Simulation summary

BeZnS2 [R3m]; DFT (r2SCAN) (remark: without LO-TO splitting); highest zone-center phonon 571 cm-1
Hf2N2S [P-3m1]; DFT (PBEsol) (remark: without LO-TO splitting); highest zone-center phonon 627 cm-1
ordered Ta0.5Nb0.5P [Imm2], +1.6% biaxial strain in the (001) plane, other dimensions held; DFT (PBE); energy relative to the unstrained cell 11.94 meV/atom; mean in-plane stress, positive in tension 7.414 GPa
B2 RuZr, at 2 GPa; DFT (PBE); volume 17.4 Å³/atom [measured: RuZr (Pm-3m) at ambient pressure: volume = 17.21 Å³/atom (diffraction)]
B2 AgLi, +2% uniaxial strain along [110]; DFT (PBE); lowest optical phonon at the zone centre (negative if imaginary) 303.0 cm⁻¹
FeLa2O6V [P2_1/c]; DFT (r2SCAN); largest spin moment on one atom 4.020 μB
ordered Mg0.5Zn0.5F2 [Cmmm]; DFT-LDA; lattice constant a 6.482 Å; lattice constant b 6.512 Å; lattice constant c 3.054 Å; density 4.268 g/cm³; mean distance to the nearest neighbour 1.965 Å; shortest distance from Mg to its first shell of neighbours 1.950 Å
Ba3Sn2 [P43212], -0.5% uniaxial strain along [001]; DFT (r2SCAN); volume 40.0 Å³/atom
SbSe3 [P4/mmm]; DFT (PBE) (remark: doubtful); mean Fermi velocity 10.52 10⁵ m/s
GaSn2 [Fm-3m], on the lattice of AgSn2; DFT-LDA; elastic constant C11 78.59 GPa; elastic constant C12 65.07 GPa; elastic constant C44 -9.42 GPa
I3Sb [P6_3], -1.2% uniaxial strain along [11-20]; DFT-LDA (remark: doubtful); volume 38.1 Å³/atom [measured: unstrained I3Sb (R-3): volume = 42.20 Å³/atom (diffraction)]
Ge2Si [I-4m2], +1% biaxial strain in the (001) plane; DFT (r2SCAN); energy relative to the unstrained cell 1.896 meV/atom; mean in-plane stress, positive in tension 1.501 GPa